{"compound": "FrKI2 (francium potassium iodide)", "space_group": "R-3m", "system": "(0001)-plane biaxial strain: +3%, cell clamped out of plane", "method": "DFT-r2SCAN", "static dielectric constant κ": 5.9}
{"compound": "Sr2Ca4P3At3", "space_group": "C2/m", "method": "DFT-HSE06", "remark": "doubtful: it includes the strain energy of another functional's geometry", "formation energy referenced to the R-3m phases of Sr2PAt and Ca2PAt [meV per atom]": 5.750}
{"compound": "ordered ZrSiSe0.5S0.5", "space_group": "P4mm", "method": "DFT-PBEsol", "Debye temperature ΘD from the average sound velocity [K]": 473.8}
{"compound": "Zn6Se2Te3S", "space_group": "P1", "method": "DFT-HSE06", "remark": "doubtful: it includes the strain energy of another functional's geometry", "formation energy referenced to the Cc phases of Zn3SeTe2 and Zn3SeS2 [meV per atom]": 18.96}
{"compound": "KTlPdClBr3", "space_group": "Pm", "method": "r2SCAN+SOC", "remark": "doubtful", "harmonic mean of the directional hole effective masses [m_e]": 1.644}
{"compound": "BaZnBO3F", "space_group": "P-6", "method": "SevenNet-l3i5 (machine-learned potential)", "average volume per atom [Å3/atom]": 14.2, "measured": "volume 13.59 Å³/atom (diffraction)"}
{"compound": "Zn4GaSi (zinc gallium silicide)", "space_group": "Pmmm", "method": "DFT-r2SCAN", "ρ_calc [g/cm³]": 6.623, "average distance from each atom to its closest neighbor [Å]": 2.670, "lattice parameter along the a axis [Å]": 2.670, "unit-cell parameter b [Å]": 3.891, "lattice constant c [Å]": 8.671, "mean distance d_avg of the 12 nearest atoms from the Si site [Å]": 2.753}
{"compound": "Mo2N (dimolybdenum nitride)", "space_group": "Pnnm", "method": "DFT-HSE06", "remark": "doubtful: it includes the strain energy of another functional's geometry", "formation energy from the elements [eV atom⁻¹]": -0.22, "measured": "Mo2N (I41/amd): formation enthalpy -81.9 kJ/mol, or -0.283 eV per atom (at 298 K, by combustion calorimetry)"}
{"compound": "CsAuSe (cesium gold selenide)", "space_group": "Cmcm", "method": "LAK", "average volume per atom [Å3/atom]": 38.2, "measured": "volume 35.34 Å³/atom (diffraction)"}
{"compound": "ordered W0.5Mo0.5S2", "space_group": "P-6m2", "method": "rVV10", "remark": "without LO-TO splitting", "highest-frequency Γ mode without LO–TO splitting [1/cm]": 444}
{"compound": "Cu2SiS3", "space_group": "Cmc2_1", "system": "-2% (001) biaxial strain", "method": "PBE0-1/3", "theoretical Eg (direct) [eV]": 3.970, "strain energy Es [meV per atom]": 7.252, "average in-plane stress (tensile positive) [GPa]": -3.329, "measured": "unstrained Cu2SiS3 (Cc): band gap 2.56 eV (powder)"}
{"compound": "ordered Zr1.5Ti0.5FeAl3", "space_group": "R3m", "method": "DFT-PBEsol", "ρ_calc [g/cm³]": 5.154, "average distance from each atom to its closest neighbor [Å]": 2.667, "lattice parameter along the a axis [Å]": 5.193, "lattice constant c [Å]": 24.63, "average distance from Zr to its 16 nearest neighbors [Å]": 3.050, "average distance from Ti to its 16 nearest neighbors [Å]": 3.035}
{"compound": "AgAlSe2", "space_group": "P-4m2", "method": "mBJ+SOC", "theoretical Eg [eV]": 1.80, "measured": "AgAlSe2 (I-42d): band gap 2.55 eV"}
{"compound": "ScAlN2", "space_group": "P4/mmm", "system": "+1.6% biaxial strain in the (001) plane", "method": "N12", "average volume per atom [Å3/atom]": 10.0}
{"compound": "PNO", "space_group": "I2_12_12_1", "system": "uniaxial strain ε = -1.6% along [100]", "method": "PBEsol+D3(BJ)", "theoretical Eg [eV]": 4.90}
{"compound": "Cs3AuBr2", "space_group": "I4/mmm", "method": "DFT-HSE06", "theoretical Eg (direct) [eV]": 3.316}
{"compound": "LiCd2GaO4 (lithium cadmium gallium oxide)", "space_group": "I-42m", "method": "HISS", "theoretical Eg [eV]": 3.34}
{"compound": "MgCdZnSe3 (magnesium cadmium zinc selenide)", "space_group": "Cm", "method": "HISS", "theoretical Eg [eV]": 2.81}
{"compound": "Ca-La-Au compound CaLaAu4", "space_group": "Imm2", "method": "DFT-PBEsol", "remark": "without LO-TO splitting", "highest-frequency Γ mode without LO–TO splitting [1/cm]": 183}
{"compound": "Na2TlInBr4 (sodium thallium indium bromide)", "space_group": "P2/m", "system": "uniaxial strain ε = -3% along [100]", "method": "DFT-HSE06", "theoretical Eg (direct) [eV]": 3.451, "strain energy Es [meV per atom]": 1.468, "stress along the uniaxial loading direction (positive for tension) [GPa]": -0.476}
{"compound": "GaAlIn2NAs3", "space_group": "Pmm2", "method": "DFT-r2SCAN", "remark": "without LO-TO splitting", "highest-frequency Γ mode without LO–TO splitting [1/cm]": 506}
{"compound": "RuAlCl6 (ruthenium aluminum chloride)", "space_group": "R-3m", "system": "uniaxial strain ε = -2% along [0001]", "method": "DFT (LDA)", "remark": "not the ground state", "largest atomic spin magnetic moment [μ_B]": 0.703}
{"compound": "Ca2RhCuN (calcium rhodium copper nitride)", "space_group": "P4/mmm", "method": "PET-OMat-S (machine-learned potential)", "bulk modulus [GPa]": 74}
{"compound": "Ti-Ni-Al compound TiNi2Al", "space_group": "P4/mmm", "method": "DFT-HSE06", "electronic DOS in a window of about ±0.2 eV centered on the Fermi energy [states/eV per atom]": 0.558, "average band velocity magnitude at EF [10⁵ m/s]": 4.620}